{"formula": "tetragonal PbAlAgSe4", "sg": "I-4", "xc": "HSE06", "computed smallest direct gap [eV]": 1.337, "hole mass (harmonic mean over directions) [m_e]": 0.331}
{"formula": "GeBiSbTe4", "case": "sheet", "xc": "GW (G₀W₀@PBE)", "computed smallest direct gap [eV]": 0.905}
{"formula": "triclinic rubrene (C42H28)", "sg": "P-1", "measured": "optical gap = 2.4 eV (lowest singlet exciton)", "xc": "PBEsol+D3(BJ)", "computed smallest direct gap [eV]": 1.327}
{"formula": "Hf2ZrSiO8", "sg": "P-42m", "xc": "GAM", "computed smallest direct gap [eV]": 3.734}